Crystal	Space group	Case	experimental value	Functional	Remark	Volume [Å³ per atom]
silver bismuth telluride	R-3m, #166	input structure in space group P-3m1	AgBiTe2 (P-3m1): volume = 29.89 Å³/atom (diffraction)	GGA-PBEsol	-	28.0
TaNb3Ni2Si4	Cm, #8	-	-	r²SCAN	-	14.1
V5CoSi2	P-4m2, #115	ε_[110] = +3.6%, uniaxial	-	r²SCAN	-	12.5
Ga2SSe2	P-3m1, #164	-	-	r2SCAN+D3(BJ)	-	21.1
CsSrCO3F	P-6m2, #187	-	-	GGA-PBEsol	-	17.2
C6F8O4	P-1, #2	at 1.5 GPa	-	vdW-DF3-opt2	-	10.8
bismuth monotelluride	P63/mmc, #194	-	BiTe (P-3m1): volume = 33.89 Å³/atom (diffraction)	r²SCAN	-	41.4
ReNi7	Fm-3m, #225	-	-	MS-PBEl	doubtful	11.0
PuPt	Pm-3m	-	-	MACE-MPA-0 (machine-learned potential)	-	21.8
PdGe3	Pmmn	-	-	PET-OMat-S (machine-learned potential)	doubtful: it relaxed to a cell whose proportions differ from the given one's by over 8%	18.3
nitrogen	C2221, #20	at 0.5 GPa	-	PET-OMAD-S+D3(BJ) (machine-learned potential)	doubtful: it relaxed to a cell whose proportions differ from the given one's by over 8%	19.6
C15 PuNi2	Fd-3m	-	volume = 15.29 Å³/atom (diffraction)	HSE	doubtful	15.4
Cu2MnHfS4	I-42m, #121	+2% biaxial strain parallel to (010)	-	GGA-PBEsol	-	19.6
WPt4	I4/m, #87	+1.2% biaxial strain parallel to (110)	-	PET-OMAD-S (machine-learned potential)	-	15.1
FeIrN4	P21212, #18	-	-	PET-OMat-S (machine-learned potential)	-	8.5
Au2NiSn	P4/mmm, #123	-	-	HSE	-	16.7